Simulation summary

Within DFT-PBEsol, L10 NiPt (P4/mmm) (spins alternating (001) planes) is found to have a magnetization M of 0.00 μB/atom. Measurements on Ni0.5Pt0.5 (alloy, Fm-3m) find a saturation moment per atom of 0.22 μB (average moment per atom). Within HSE03, HfTiV2O8 (P2) is found to have a magnetization M of 0.17 μB/atom. Within DFT-r2SCAN, Ba2CrO3F (P4/nmm) is found to have a max. atomic spin moment ms of 2.820 μ_B. Within revPBE+D3(BJ), trigonal selenium (P3221) (remark: without LO-TO splitting) is found to have a top zone-centre optical mode of 203 cm^-1. In experiments on it, the highest zone-centre phonon is 233 cm⁻¹ (trigonal, vibrational spectroscopy). Within PET-OMAD-S (machine-learned potential), Ag5PdSn2 (Pmm2) is found to have a frequency of the lowest Γ-point optical mode (negative values denote imaginary frequencies) of 56.95 cm^-1. FeCoF4 (Cmmm) was studied in SevenNet-0 (machine-learned potential), where its frequency of the lowest Γ-point optical mode (negative values denote imaginary frequencies) equals 60.97 cm^-1. AuInO2 (R-3m) (-2% uniaxial strain along [11-20]) was studied in DFT-r2SCAN, where its ΔE vs. the undeformed cell equals 2.710 meV atom⁻¹ and its tension-positive uniaxial stress equals -2.804 GPa. Within PBE+D4, GaAlO3 (R3m) (-1% biaxial strain parallel to (0001)) is found to have an electron effective mass of 0.33 m0. Within DFT (LDA), ordered Ga0.5Al0.5N (P4/mmm) (uniaxial [001] strain of -2%) is found to have an average volume per atom of 8.5 Å³ per atom. Within AM05, CaPt2Cd (Fm-3m) is found to have a frequency of the lowest Γ-point optical mode (negative values denote imaginary frequencies) of 71.18 cm^-1. Within rev-vdW-DF2, platinum ditelluride (P-3m1) (-2% biaxial strain parallel to (10-10)) is found to have a frequency of the lowest Γ-point optical mode (negative values denote imaginary frequencies) of 100.5 cm^-1. CsCl-type CoSi (Pm-3m) (at 1.5 GPa) was studied in DFT-PBE, where its magnetization M equals 0.32 μB/atom. Within PET-MAD-S 1.6 (machine-learned potential), Al2NP (P3m1) (+2% biaxial strain in the (0001) plane, other dimensions held) is found to have a frequency of the lowest Γ-point optical mode (negative values denote imaginary frequencies) of 170.4 cm^-1. D022 vanadium trialuminide was studied in DFT-PBE, where its DOS within ~0.2 eV of EF equals 0.207 states/eV per atom and its average Fermi velocity equals 2.138 10⁵ m/s. Within DFT-PBE, ordered ZnSe0.5Te0.5 (P-4m2) (remark: doubtful) is found to have a one-third of the trace of the high-frequency dielectric tensor of 8.603. ordered In0.5Al0.5P (P-4m2) (uniaxial [001] strain of +2%) was studied in DFT-PBEsol, where its lattice parameter along the a axis equals 3.981 Å, its c-axis lattice parameter equals 5.775 Å, its theoretical density equals 3.698 g/cm³, its average nearest-neighbour interatomic distance equals 2.426 Å, its d_min(P–first shell) equals 2.390 Å and its longest P bond length in the first coordination shell equals 2.531 Å. zirconium germanate (P-4m2) was studied in WC (remark: without LO-TO splitting), where its top zone-centre optical mode equals 704 cm^-1. In experiments on ZrGeO4 (I41/a), the highest zone-centre phonon is 802 cm⁻¹ (powder, Raman spectroscopy). K2TaNbO6 (Fm-3m) was studied in MACE-MPA-0 (machine-learned potential) (remark: without LO-TO splitting), where its top zone-centre optical mode equals 863 cm^-1. CdSc2Si2O8 (P-3c1) was studied in MACE-MPA-0 (machine-learned potential), where its bulk elastic modulus equals 84 GPa. Y2ScAlO6 (P-6m2) (at 6 GPa) was studied in WC, where its calculated Eg^dir equals 3.105 eV. Within MACE-MPA-0 (machine-learned potential), LaAsO3 (P21/m) is found to have a frequency of the lowest Γ-point optical mode (negative values denote imaginary frequencies) of 27.55 cm^-1. A 2D sheet of PtPdS4 (ε_biax = +3% in plane) was studied in DFT-PBE, where its IP equals 6.20 eV. A 2D sheet of InGaSeTe was studied in HSE06@PBE, where its calculated band gap equals 2.47 eV. ScAgZr2O6 (I-42m) was studied in PET-OMat-S (machine-learned potential), where its average volume per atom equals 12.8 Å³ per atom.